Simulation summary

DD-r²SCANH gives tetragonal Be(BF4)2 (I-42d) a theoretical band gap of 16.3 eV.
r2SCAN gives cubic LuRu (Pm-3m) a formation energy per atom of -0.4 eV atom⁻¹.
r2SCAN predicts that BaCaCu3O5 (Cmmm) has a mean atomic volume of 13 Å³/atom.
r2SCAN gives LaNi3Rh2 (P6/mmm) a formation energy per atom of -0.3 eV atom⁻¹.
r2SCAN predicts that orthorhombic CaNiRu2B2 (Cmmm) has a magnetic moment per atom of 0.0 μB/atom.
r²SCANh gives rhombohedral CaCdO2 (R-3m) a magnetic moment per atom of 0.0 μB/atom.
r²SCANh gives orthorhombic KCaSb (Pnma) a mean atomic volume of 36 Å³/atom.
r²SCAN+rVV10 gives CrOF (Pmn21) a mean atomic volume of 10 Å³/atom.
r²SCAN+D3 predicts that CuHgSCl (Pmma) has a formation energy per atom of -0.5 eV atom⁻¹.
r2SCAN gives hexagonal KInTe (P6_3/mmc) a density of 4.47 g/cc and a cohesive energy of the solid of 2.49 eV atom⁻¹.
r²SCAN+rVV10 predicts that orthorhombic Ca2Sc2S5 (Cmcm) has a formation energy per atom of -2.3 eV atom⁻¹.
r²SCAN linear response, mean field gives LiCuFe2Te4 (I-42m) a Néel temperature in the mean-field approximation (linear response) of 994 K.
PBE+U gives monoclinic LiCoPO4 (Pc) a largest local moment of 2.50 μ_B, a volume magnetization μ0M of 0.00 T and an energy of the lowest non-ferromagnetic order relative to the ferromagnetic state of -2 meV per magnetic atom. Experiment gives LiCoPO4 (olivine, Pnma) an ordered moment of 3.35 μB (for Co). Experiment gives LiCoPO4 (olivine, orthorhombic, Pnma) a saturation moment per atom of 0.5143 μB (along b, pulsed-field magnetization).
r²SCANh predicts that Lu2MgHfO6 (P21/c) has a mean atomic volume of 12 Å³/atom.
r2SCAN predicts that orthorhombic GdBiCr2O6 (Pmc2_1) has a density of 8.25 g/cc, a formation energy with respect to competing phases of 11 meV per atom and a cohesive energy of the solid of 5.53 eV atom⁻¹.
r²SCAN+rVV10 gives olivine Mn2GeS4 a density of 3.70 g/cc, a formation energy with respect to competing phases of -19 meV per atom and a cohesive energy of the solid of 4.15 eV atom⁻¹. As measured, it has a density of 3.56 g/cm³ (orthorhombic, experimental).
PBE gives cubic LiIr (Fd-3m) a mean atomic volume of 13 Å³/atom. In the lab, LiIr (P-6m2) shows a volume of 13.36 Å³/atom (diffraction).
r2SCAN predicts that cubic ScPd2Tl (Fm-3m) has a magnetic moment per atom of 0.0 μB/atom.
r²SCAN+U predicts that monoclinic Ba2MnNbO6 (C2/c) has a magnetic moment per atom of 0.0 μB/atom.
r²SCAN+U gives Ca2FeClF6 (P4/mmm) a formation energy per atom of -3.2 eV atom⁻¹.
r2SCAN gives MgV2Ni3Sb3 (Imm2) a theoretical band gap of 0.0 eV.
r²SCAN+rVV10 predicts that orthorhombic BaCuScS3 (Cmcm) has a mean atomic volume of 21 Å³/atom.
r2SCAN gives orthorhombic CeMn2Ni3 (Cmmm) a mean atomic volume of 15 Å³/atom.
r2SCAN gives SeOF2 (Ama2) a formation energy per atom of -1.4 eV atom⁻¹.
HSE06 gives cubic RbPaSe3 (Pm-3m) a theoretical lowest direct bandgap of 1.57 eV.
PBE gives rhombohedral NiRhF6 (R-3) a density of 4.56 g/cc, a formation energy with respect to competing phases of -46 meV per atom, a cohesive energy of the solid of 3.78 eV atom⁻¹ and an electronic DOS g(EF) of 0.60 per eV per atom.
r2SCAN predicts that tetragonal Nb2GaB2 (P4/mbm) has a theoretical band gap of 0.0 eV.
r2SCAN gives monoclinic LiTi2Pt3As3 (Cm) a mean atomic volume of 18 Å³/atom.
r2SCAN predicts that monoclinic Ba4O3F2 (C2/m) has a formation energy per atom of -3.2 eV atom⁻¹.
r²SCAN+D4 gives triclinic P4S10 (P-1) a mean atomic volume of 25 Å³/atom.
PBE gives rhombohedral GdPt9 (R-3m) a largest local moment of 6.88 μ_B, a volume magnetization μ0M of 0.00 T, an absolute DOS spin polarization at EF of 0.0 % and an energy of the lowest non-ferromagnetic order relative to the ferromagnetic state of -2 meV per magnetic atom.
r2SCAN predicts that orthorhombic U3P2S4 (Pmmn) has a density of 8.18 g/cc, a formation energy with respect to competing phases of 8 meV per atom, a cohesive energy of the solid of 5.48 eV atom⁻¹ and an electronic DOS g(EF) of 0.57 per eV per atom.